DFT results

Compound	Symmetry	Functional	Remark	Highest optical phonon frequency at Γ [1/cm]	lab value
wurtzite CdSe	P6$_3$mc	B3LYP	without LO-TO splitting	174	-
alpha-Ti$_3$AlC$_2$	-	vdW-DF2	without LO-TO splitting	616	highest zone-centre phonon 663.2 cm⁻¹ (Raman scattering)
AlSb	F-43m	LAK	without LO-TO splitting	317	highest zone-centre phonon 319 cm⁻¹ (infrared reststrahlen reflectivity)
stannite-type Cu$_2$ZnSnSe$_4$	-	r2SCAN+D3	without LO-TO splitting	233	Cu2ZnSnSe4 (I-4): highest zone-centre phonon 236 cm⁻¹ (powder, Raman)
orthorhombic Al$_2$W$_3$O$_{12}$	-	AM05	without LO-TO splitting	1041	-
geikielite (MgTiO$_3$)	-	PET-MAD, harmonic, on a structure that the potential relaxed and DFT didn't	without LO-TO splitting	694	highest zone-centre phonon 714 cm⁻¹ (powder, 293 K, Raman spectroscopy)
monoclinic perovskite BiMnO$_3$	C2/c	DFT (LDA)	without LO-TO splitting	554	highest zone-centre phonon 637.4 cm⁻¹ (300 K, Raman scattering)
monoclinic Ga$_2$S$_3$	Cc	optB86b-vdW	without LO-TO splitting	384	highest zone-centre phonon 411 cm⁻¹ (powder, infrared spectroscopy)
cubic AlN	F$\bar{4}$3m	r2SCAN+D3	without LO-TO splitting	673	AlN (F-43m): highest zone-centre phonon 646 cm⁻¹ (film, infrared spectroscopic ellipsometry)
orthorhombic PdSe$_2$	Pbca	BLYP	it relaxed far from the starting structure; without LO-TO splitting	239	highest zone-centre phonon 271.5 cm⁻¹ (orthorhombic puckered pentagonal layered, 300 K, Raman)
rock-salt AgF	-	rVV10	without LO-TO splitting	187	zone-centre TO phonon 5.1 THz, or 170 cm⁻¹ (NaCl structure)
stibnite-type Bi$_2$S$_3$	-	PET-OMAD, harmonic, on a structure that the potential relaxed and DFT didn't	without LO-TO splitting	286	-